compound, space group, case, functional, calculated bandgap energy [eV], measured
cubic perovskite SrSnO₃, -, -, HSEsol, 2.96, SrSnO3 (Pnma): band gap = 4.1 eV
monoclinic Nb₆C₅, -, +1.2% biaxial strain in the (001) plane, AM05, 0.00, "unstrained Nb6C5 (phase not stated): band gap = 0 eV (a metal, no gap)"
TiSiC2, P63mc, at 5 GPa, HSEsol, 1.59, -
MgZnO₂, R-3m, -4.5% biaxial strain in the (0001) plane, rev-vdW-DF2, 2.58, Mg0.5Zn0.5O (alloy): band gap = 4.5 eV (film)
Ba₂AlTaO₆, P4/mmm, at 12 GPa, DFT (PBEsol), 0.80, -
BaCaFeH₆, F-43m, -, DFT (PBE), 1.25, -
TaTiS2Se2, C2/m, "+1.5% biaxial strain in the (100) plane, other dimensions held", PBE+D3(BJ), 0.00, -
WMo₃Te₈, Imm2, -1% uniaxial strain along [100], DFT (PBE), 0.73, -
Ge5Si3, Cm, -, GFN1-xTB (tight binding), 0.00, -
InAlPAs, Pmm2, +1.2% biaxial strain in the (001) plane, r2SCAN meta-GGA, 1.34, -
Al₂PAs, R3m, +2% biaxial strain in the (0001) plane, HSE06@PBE, 2.06, -
InAl₂As₃, P3m1, -3% biaxial strain in the (0001) plane, AM05, 0.74, -
LuGaAl₂O₆, R3, -, HSE06@PBE, 5.75, -
M-YTaO₄, C2/c, -, DFT (PBE), 3.99, band gap = 5.0 eV (transmittance)
lonsdaleite (C), -, -, r2SCAN+rVV10, 3.50, C (diamond): band gap = 5.47 eV (near room temperature)
moschelite (HgI), I4/mmm, at 2 GPa, rev-vdW-DF2, 0.75, "HgI (I4/mmm): band gap = 2.37 eV (at 300 K, by optical absorption, on a single crystal)"